We ran r2SCAN+rVV10 on Cs2GaF5 in P4/mmm and found that its crystallographic density Dx is 4.27 g cm⁻³, its decomposition energy ΔEd (compound minus competing phases) is 6 meV atom⁻¹ and its cohesive energy Ec is 4.22 eV per atom. When a dilute Na solute in Hf4ZrC5 in I4/m is calculated with r2SCAN, the solution energy of Na is 4.89 eV, the solution energy of Na referenced to its chemical potential at saturation is 4.89 eV and the Na impurity relaxation volume Ω_rel is 12.7 Å³. We ran r2SCAN+rVV10 on Ag6 Ca1 Cd6 in No. 71 and found that its crystallographic density Dx is 8.70 g cm⁻³, its decomposition energy ΔEd (compound minus competing phases) is 8 meV atom⁻¹, its cohesive energy Ec is 2.38 eV per atom and its DOS(EF) is 0.37 per eV per atom. When Sr6Ca2Co5Fe3O24 in P2 is calculated with r2SCAN, the magnetic moment is 0.62 μB per atom. When Mg1 Ni3 O4 in No. 221 is calculated with r2SCAN+U, the crystallographic density Dx is 5.99 g cm⁻³ and the decomposition energy ΔEd (compound minus competing phases) is -6 meV atom⁻¹. We ran r2SCAN+rVV10 on Al1 B1 Cu2 Se4 in No. 82 and found that its formation energy of the most stable exchange antisite pair is 0.31 eV. When Al1 Co2 Fe2 in No. 139 is calculated with r2SCAN, the modulus of elasticity in shear is 116 GPa and the E is 287 GPa. When InGaS3 in Cmc21 is calculated with HSE06, the computed Eg^dir is 2.91 eV and the computed Eg^SOC is 2.76 eV. Experimentally, InGaS3 (P61) has a band gap of 2.73 eV (imaging spectroscopic ellipsometry). When Co1 La6 Pb2 in No. 225 is calculated with r2SCAN, the magnetic moment is 0.00 μB per atom. When Cu substituting for Ca in calciotantite (CaTa4O11) is calculated with the study of a defect (r2SCAN, against HSE06's band edges), the mid-gap defect formation energy in the most favourable chemical-potential limit is 0.95 eV. We ran r2SCAN+rVV10 on Ga2 Hg4 Mn1 Te8 in No. 119 and found that its crystallographic density Dx is 6.85 g cm⁻³, its decomposition energy ΔEd (compound minus competing phases) is 12 meV atom⁻¹ and its cohesive energy Ec is 2.46 eV per atom. We ran r2SCAN on a (310) slab of Al1 U2 in No. 12 and found that its E_vac − EF is 3.61 eV. We ran r2SCAN on B2 Se7 Tl2 in No. 15 and found that its atomic volume is 26.7 Å3/atom. In experiments on it, the volume is 25.43 Å³/atom (diffraction). We ran r2SCAN+rVV10 on a (10-11) slab of NiAs-type VP and found that its E_vac − EF is 4.17 eV. We ran r2SCAN+rVV10 on Cs4ZrTe4 in P42/nmc and found that its bulk modulus K is 14 GPa. We ran r2SCAN on a (112) slab of Cu3 Ga1 Se4 in No. 121 and found that its γ_surf is 0.50 J/m^2. When Rh1 Sn2 in No. 64 is calculated with r2SCAN, the atomic volume is 20.5 Å3/atom. In experiments on Rh1 Sn2 (I4/mcm), the volume is 19.37 Å³/atom (diffraction). When C3 O1 Zr4 in No. 65 is calculated with r2SCAN, the bulk modulus K is 227 GPa. When a (001) slab of Ga1 Ir2 Y2 in No. 71 is calculated with r2SCAN, the γ_surf is 1.25 J/m^2. When Al2 Na2 O10 Si3 in No. 5 is calculated with r2SCAN, the hole self-trapping energy is 1.057 eV and the self-trapped hole level depth is 2.66 eV. We ran HSE06 on Cd1 Ge2 Mg1 P4 in No. 82 and found that its computed Eg^dir is 2.18 eV. When a (110) slab of Ir1 O32 Sn8 W7 in No. 1 is calculated with r2SCAN, the γ_surf is 0.58 J/m^2. When the (001) surface of tetragonal BiOI in P4/nmm is calculated with band alignment (HSE06, as a correction to r2SCAN+rVV10), the HER driving force of conduction-band electrons at pH 7 from HSE06 is -0.40 eV, the band-edge overpotential for oxygen evolution χ(O₂) at pH 7 (HSE06) is 1.60 eV and the lower of the HER and OER driving forces at pH 7 for the most stable facet (HSE06) is -0.40 eV. We ran HSE06 on La1 O48 Sr16 Ta8 Y7 in No. 87 and found that its computed Eg^SOC is 5.22 eV.